Calculated properties

When LaIn<sub>2</sub>Sn [P4/mmm, no. 123] (under biaxial strain of +1.5% in the (110) plane) is calculated with DFT (PBE), the volume is 28.2 Å3/atom. When YNbO4 [P2/c] is calculated with DFT (PBEsol), the volume is 12.0 Å3/atom. In experiments on YNbO4 (C2/c), the volume is 12.22 Å³/atom (diffraction). When NbWCr<sub>2</sub>N<sub>2</sub> [P4/nmm, no. 129] is calculated with r2SCAN meta-GGA, the volume is 10.8 Å3/atom. When Ta<sub>2</sub>Nb<sub>4</sub>CN<sub>2</sub> [C2, no. 5] (-1% axial strain in the [001] direction) is calculated with r2SCAN meta-GGA, the volume is 13.5 Å3/atom.